With DFT-r2SCAN, we obtain for TiFeAs (P-62m) a volume of 13.3 Å³/atom.
Calculations on SbI3 (P-31m) with r²SCAN+rVV10 yield a volume of 41.3 Å³/atom. As measured, SbI3 (R-3) has a volume of 42.20 Å³/atom (diffraction).
Calculations on Ge3Lu (#63) with GAM (remark: doubtful: it relaxed to a cell whose proportions differ from the given one's by over 8%) yield a volume of 20.3 Å³/atom.
Calculations on LiNaO6Ta2 (#38) with DFT-PBEsol yield a volume of 12.3 Å³/atom.
With PET-MAD-S 1.6 (machine-learned potential), we obtain for CaNaP (#216) a volume of 25.7 Å³/atom.
With DFT-PBEsol, we obtain for Mg2ZnBN3 (P63/mmc) (-2.25% biaxial strain in the (0001) plane) a volume of 11.7 Å³/atom.
Calculations on Co2Si2Zr (#139) (-1.5% (100) biaxial strain) with DFT-PBEsol yield a volume of 12.9 Å³/atom.
With DFT-PBEsol, we obtain for Cd2MgS6Zn3 (#156) (P3m1-type order, 21% pairs of dissimilar atoms) a volume of 21.6 Å³/atom.